When Sr3Ir2Ga4 in #12 is calculated with GGA-PBEsol, the B_0 is 53 GPa.
We ran r²SCAN on Heusler Co2FeSi and found that its DOS within ~0.4 eV of E_F is 0.311 states/eV per atom, its electron spin polarization in an energy window around E_F is -11.09 % and its maximum spin magnetic moment on a single atom is 3.124 μB. Experimentally, it has an ordered moment of 2.6 μB (L2_1 full Heusler, for Fe, 300 K, XMCD at L2).
When Zr8OsRu in P-1 is calculated with BEEF-vdW, the calculated band gap is 0.00 eV.
When VMo in #227 is calculated with DFT-LDA, the DOS within ~0.2 eV of E_F is 0.807 states/eV per atom and the mean carrier speed at the Fermi energy is 5.558 10⁵ m/s.
We ran GGA-PBEsol on ordered Ta3W0.5Mo0.5 in #139 and found that its volume is 17.0 Å³/atom.
We ran vdW-DF2 on neutral Ge_Se (next to 2 Ge and 1 Sn) in ordered Sn0.5Ge0.5Se in #14 (32-atom cell) and found that its calculated largest spacing between adjacent energy levels near the Fermi level is 0.448 eV and its calculated HOMO-LUMO gap is 0.121 eV.
When Zr2NbAu in P4/mmm is calculated with GGA-PBEsol, the DOS within ~0.4 eV of E_F is 1.004 states/eV per atom.
We ran BEEF-vdW on Hf4TaNbSe6Te6 in #1 (remark: doubtful: it includes the strain energy of another functional's geometry) and found that its Hf2TaSe3Te3–Hf2NbSe3Te3 mixing energy (Cm endmembers as reference) is -0.884 meV/atom.
When the (010) surface of FeGaGe in Fddd (8.5 Å film) is calculated with PBEsol+DMFT, the long-time d-shell moment in the paramagnet (maximum over sites) is 1.452 μB, the largest equal-time local magnetic moment of any d shell is 2.116 μB and the m*/m_band is 2.928.
When neutral Li_Fe (site 2 of 2) in Li4Fe3CoO8 in #12 (32-atom cell) is calculated with GGA-PBEsol (remark: doubtful: the cells may be in different spin or electronic states, so their differences needn't come from the stated change), the DOS within ~0.4 eV of E_F is 0.424 states/eV per atom, the electron spin polarization in an energy window around E_F is -89.28 %, the net magnetic moment of the simulation cell (spin only) is 7 μB and the maximum spin magnetic moment on a single atom is 1.178 μB.
We ran r2SCAN+D3(BJ)-ATM+SOC on the (010) face of Ti5TaN6 in #12 (4.5 Å film) and found that its work function is 3.12 eV.
When Sn4Ge4SeSTe6 in #2 is calculated with r²SCAN (remark: doubtful: the cell and its end members may not have kept one structure), the Sn2Ge2SeTe3–Sn2Ge2STe3 mixing energy (C2/m endmembers as reference) is 0.270 meV/atom.